Calculated properties

| Formula | Space group | System | Functional | Remark | Result | experimental value |
|---|---|---|---|---|---|---|
| monoclinic silver(I) sulfide | C2/m | - | HSE06+D3(BJ) | - | volume 18.7 Å3/atom | Ag2S (P21/c): volume 17.97 Å³/atom (diffraction) |
| monoclinic lanthanum orthoniobate | - | +0.8% axial strain in the [001] direction | DFT-PBEsol | - | volume 13.6 Å3/atom | unstrained LaNbO4 (C2/c): volume 13.85 Å³/atom (diffraction) |
| trigonal MnCa₂I₆ | P3̄1m | - | DFT (LDA) | - | magnetic moment per atom 0.56 μB per atom | - |
| SrAl4O7 | C2/c | -1% uniaxial strain along [010] | DFT-PBEsol | - | theoretical Eg^dir 3.857 eV | SrAl4O7 (C2/c): optical gap 5.11 eV (powder, doped with 15% Dy3+, combustion synthesis, UV absorption) |
| tetragonal CuLa₂O₂ | I4/mmm | - | DFT-HSE06 | - | formation energy -2.35 eV/atom | - |
| orthorhombic InAuCu | Imma | - | rVV10 | - | density of states N(E) averaged over approximately EF ± 0.2 eV 0.273 states/eV per atom | - |
| orthorhombic Ta₃HfSi₂ | Fmm2 | - | DFT-HSE06 | - | density of states N(E) averaged over approximately EF ± 0.2 eV 0.436 states/eV per atom | - |
| tetragonal ordered Cs₀.₂₅Rb₀.₇₅NaSe₀.₅Te₀.₅ | I4mm | - | DFT-PBEsol | - | volume 34.0 Å3/atom | - |
| BaZrSiO5 | C2/c | - | DFT-PBEsol | - | theoretical density 4.912 g/cm³; mean nearest-neighbour distance 1.845 Å; unit-cell parameter a 7.025 Å; unit-cell parameter b 9.386 Å; lattice parameter c 7.547 Å; conventional unit-cell parameter β 113.8 ° | - |
| triclinic BiIn₄Sb₃S₄ | P1 | - | PET-OMat-S+D3(BJ) (machine-learned potential) | - | K0 20 GPa | - |
| rhombohedral Ni₃Ba | R3̄m | +1% axial strain in the [0001] direction | DFT-HSE06 | - | volume 19.2 Å3/atom | - |
| rhombohedral Sr₂OS | R3̄m | using the Ba₂OS cell parameters | DFT-PBEsol | doubtful: two programs disagree under PBEsol | frequency of the lowest Γ-point optical mode (negative values denote imaginary frequencies) -60.71 cm⁻¹ | - |